DFT results

When MgCd3SeTe3 in P3m1 is calculated with PBEsol+D3(BJ), the V/N is 31.1 A^3/atom.
We ran DFT (r2SCAN) on tetragonal InLuO2Y in #107 and found that its V/N is 20.1 A^3/atom.
We ran DFT (r2SCAN) on monoclinic Bi2CuO6Re in #12 and found that its V/N is 13.3 A^3/atom.
When Ti2RhPtAl2 in P-6m2 is calculated with DFT (PBEsol), the V/N is 14.7 A^3/atom.
When orthorhombic C2HfTa2 in #71 is calculated with MS-B86bl, the V/N is 13.6 A^3/atom.
When LiTl (Pm-3m) is measured, the volume is 20.07 Å³/atom (diffraction). We ran DFT (PBEsol) on B2 LiTl and found that its V/N is 20.0 A^3/atom.
In the lab, unstrained Ti (P63/mmc) shows a volume of 17.66 Å³/atom (diffraction). We ran DFT (PBEsol) on omega-phase Ti (+1.5% strain applied along the [0001] axis) and found that its V/N is 16.6 A^3/atom.
We ran PET-OMAD-S (machine-learned potential) on monoclinic Cd2Cs2SnTe4 in #12 and found that its V/N is 36.8 A^3/atom.
As measured, Si (Fd-3m) has a volume of 20.02 Å³/atom (diffraction). When lonsdaleite Si is calculated with hybrid DFT (HSE06), the V/N is 20.1 A^3/atom.
In the lab, SO2 (Aea2) shows a volume of 18.45 Å³/atom (143 K, diffraction). When SO2 in P212121 is calculated with rVV10 (remark: doubtful: two programs disagree under rVV10), the V/N is 17.0 A^3/atom.
We ran r2SCAN+SOC on 3R-CuO2Y (+1% equibiaxial strain in (11-20)) and found that its V/N is 15.5 A^3/atom.
When orthorhombic ordered CaS0.25Se0.75 in #65 is calculated with DFT (PBEsol), the V/N is 24.5 A^3/atom.